Calculated properties

Calculations on Lu2Zr2Ag (I4/mmm, No. 139) with SevenNet-0 (machine-learned potential) (remark: doubtful: it relaxed to a cell whose proportions differ from the given one's by over 8%) yield a bulk modulus of 59 GPa.

Calculations on MnNi2Ga (P4/mmm, No. 123) (on the lattice of MnIr2Ga) with r²SCAN yield a D(E) averaged from about 0.2 eV below to about 0.2 eV above EF of 0.647 states/eV per atom, an average Fermi velocity of 3.462 10⁵ m/s, a spin polarization near the Fermi level of -48.10 % and a maximum spin magnetic moment on a single atom of 4.034 Bohr magnetons. As measured, unstrained MnNi2Ga (tetragonal martensite) has an ordered moment of 2.83 μB (for Mn, extrapolated to 0 K by fit, polarised neutron scattering).

With HSE06, we obtain for Ta2Al3 (Fdd2, No. 43) a D(E) averaged from about 0.2 eV below to about 0.2 eV above EF of 0.454 states/eV per atom.

With MACE-MPA-0 (machine-learned potential), we obtain for chalcopyrite silver gallium selenide (at 6 GPa) a cell volume per atom of 23 A^3/atom. Experiment gives AgGaSe2 (I-42d) at ambient pressure a volume of 24.26 Å³/atom (diffraction).

Calculations on Zn2Al (C2/m, No. 12) with PET-OMAD-S (machine-learned potential) (remark: doubtful: it relaxed to a cell whose proportions differ from the given one's by over 8%) yield a frequency of the lowest Γ-point optical mode (negative values denote imaginary frequencies) of 62.80 1/cm.

With HSE12s, we obtain for NaLaSn2O6 (R3) (remark: doubtful) a calculated band gap Eg of 4.4 eV.

With LAK, we obtain for BaRuGa3 (I4mm, No. 107) a formation energy from the elements of -0.3 eV per atom.

With PBEsol, we obtain for NaAg3ZrSe4 (P-43m) a bulk modulus of 36 GPa.

With HSE06, we obtain for PbSnTe2 (R3m, No. 160) a frequency of the lowest Γ-point optical mode (negative values denote imaginary frequencies) of 41.64 1/cm.

With vdW-DF-cx, we obtain for Sr2Hf3O8 (C2/m, No. 12) a harmonic average of the effective mass of holes over crystal directions of 2.464 m₀.

Calculations on NaNO3 (R32) with MS-B86bl yield a calculated band gap Eg of 3.3 eV.

Calculations on NiZnAl (Imma, No. 74) with HSE06 yield a calculated band gap Eg of 0.0 eV.

With r²SCAN, we obtain for SrY2F8 (C2/m, No. 12) (-0.5% uniaxial strain along [001]) a cell length a of 6.896 Å, a cell length b of 10.25 Å, a unit-cell edge length c of 4.183 Å, a ρ of 4.789 g/cm³, a nearest-neighbor distance averaged over all atoms of 2.277 Å and a distance from strontium to the closest atom in its first coordination shell of 2.532 Å.

With r²SCAN, we obtain for PbSn3Se4 (Cmmm, No. 65) a formation energy from the elements of -0.5 eV per atom.

With PBEsol, we obtain for W2IrCuAl2 (F222, No. 22) (remark: without LO-TO splitting) a maximum zone-center phonon frequency (no LO-TO splitting) of 377 1/cm.

Calculations on AgAl5 (Pmmm) with r²SCAN+SOC (remark: doubtful) yield a D(E) averaged from about 0.2 eV below to about 0.2 eV above EF of 0.311 states/eV per atom.